Calculated properties

Task: estimate the PBEsol result for Y4Si3GeO14 in Pm.
Answer: compression modulus 107 GPa

Q: What does TM give for CaSc2Au3 in P4/mmm?
A: The formation enthalpy is -0.7 eV per atom.

Q: What does EV93 give for Ca4TaSbN6 in C2?
A: The hole eff. mass (directional harmonic avg.) is 0.561 m_e.

Task: estimate the LDA+U result for KCuCdS2 in Cmme.
Answer: hole eff. mass (directional harmonic avg.) 0.993 m_e and largest normal-mode wavenumber at the simulation cell's Brillouin-zone center 415.5 cm^-1

Q: What does r2SCAN give for MgLaCuP2 in P3m1 (-1.6% biaxial strain in the (11-20) plane)?
A: The out-of-plane strain normal to (11-20) is 1.072 %.

Q: What does TPSS give for CsLiO in P4/nmm (remark: doubtful: it relaxed to a cell whose proportions differ from the given one's by over 8%)?
A: The volume is 21 A^3/atom.

Task: estimate the PBEsol result for NaGaO2 (sodium gallate) in I-42d.
Answer: volume 13 A^3/atom
Experimentally, NaGaO2 (Pna21) has a volume of 13.12 Å³/atom (diffraction).

Task: estimate the HSEsol result for TiZnGe in P-6m2.
Answer: lowest zone-centre optic mode frequency (negative when imaginary) 61.88 cm^-1

Q: What does r2SCAN give for BaCa4Te5 in C2/m?
A: The volume is 35 A^3/atom.

Q: What does r2SCAN give for Pb3CdS2Se2 in R3m (remark: doubtful)?
A: The effective mass of electrons is 0.18 m_e.

Task: estimate the LDA result for PbCdSTe in R3m.
Answer: lowest zone-centre optic mode frequency (negative when imaginary) 40.26 cm^-1

Task: estimate the HSEsol result for AgGe2P3 in Cm (remark: doubtful).
Answer: calculated energy gap 0.3 eV

Task: estimate the DD-RSH-CAM result for RbTaO3 in R-3 (on the lattice of KTaO3).
Answer: calculated lowest direct band-gap energy E_dir 7.967 eV

Q: What does PBEsol+D3(BJ) give for RbAgZnS2 in C2/c (remark: doubtful: it includes the strain energy of another functional's geometry)?
A: The formation enthalpy is -0.8 eV per atom.

Q: What does PBEsol+DMFT give for TaRu5Si4 in P4/mmm?
A: The largest local d moment surviving at long times in the paramagnet is 0.070 μ_B, the maximum equal-time d-shell moment is 1.441 μ_B and the mass enhancement m*/m is 1.061.

Q: What does PBEsol give for TaZrN in P4/nmm?
A: The elastic stiffness constant C33 is 272.3 GPa, the elastic stiffness constant C44 is 44.78 GPa, the Hill-averaged Poisson ratio is 0.343, the longitudinal wave velocity of the polycrystalline aggregate is 5.267 km/s, the speed of sound (shear waves, polycrystal) is 2.575 km/s and the Debye temperature from elastic wave velocities is 353.4 K.

Task: estimate the r2SCAN result for Li2RaGeSe4 in I-42m.
Answer: calculated energy gap 1.9 eV

Q: What does LDA+SOC give for Fr2NaAlF6 in Fm-3m?
A: The lowest zone-centre optic mode frequency (negative when imaginary) is 70.31 cm^-1.

Q: What does PBEsol give for In2Ga2AlAs2P3 in Cm?
A: The volume is 23 A^3/atom.

Task: estimate the LDA result for Sc2CuAgSe4 in Cm (at 3 GPa).
Answer: volume 20 A^3/atom

Q: What does r²SCAN+SOC give for Ir2RhZn in Pmm2?
A: The density of states within about 0.2 eV of the Fermi energy is 0.850 states/eV per atom and the avg. Fermi velocity vF is 3.239 10⁵ m/s.

Q: What does r2SCAN give for InGaSb2O8 in P-1?
A: The calculated energy gap is 1.7 eV.

Task: estimate the evGW0@r²SCAN result for V2MoO8 in Cmm2 (-2.25% uniaxial strain along [010], other dimensions held).
Answer: calculated lowest direct band-gap energy E_dir 2.946 eV

Task: estimate the PET-OMAD-S (machine-learned potential) result for CsRbTl2Hg2S4 in P2.
Answer: formation enthalpy -0.5 eV per atom